Compound  Space group  System  Method  Result  measured
CdPb₄S₅  I4/mmm  ε = +2% along [100], all other strain components zero  LAK  calculated band gap 1.24 eV  -
WRu3  Imm2  -  r²SCAN  lattice constant a 2.747 Å; lattice constant b 8.685 Å; lattice constant c 4.741 Å; density 14.30 g/cm³; mean distance to the nearest neighbour 2.669 Å; shortest distance from Ru to its first shell of neighbours 2.665 Å  -
Zr₃O  P6₃22  +1% isotropic strain within the (0001) plane  SevenNet-l3i5 (machine-learned potential)  volume 18.4 Å³/atom  unstrained Zr3O (R-3c): volume 17.83 Å³/atom (diffraction)
Ti4SnC2Se  P-6m2  at 5 GPa  TM  density of states within about 0.2 eV of the Fermi level 0.413 states/eV per atom  -
Zr₄GaB  P4/mcc  -  r²SCAN  lattice constant a 6.404 Å; lattice constant c 5.398 Å; density 6.682 g/cm³; mean distance to the nearest neighbour 2.646 Å; shortest distance from Ga to its first shell of neighbours 2.699 Å; longest distance from Ga to its first shell of neighbours 2.881 Å  -
Sc2In2BN5  R3m  -  mBJ  calculated smallest direct gap 2.250 eV  -
UPS  P4/nmm  -  PBEsol+U  density of states within about 0.2 eV of the Fermi level 0.374 states/eV per atom; spin polarisation near the Fermi level 39.02 %; largest spin moment on one atom 2.132 μB  ordered moment 1.6 μB (ZrSiS type, for U)
Ba4SSe3  Cmmm  -  GGA-PBEsol  transverse speed of sound in a polycrystal 2.176 km/s; elastic Debye temperature 221.8 K  -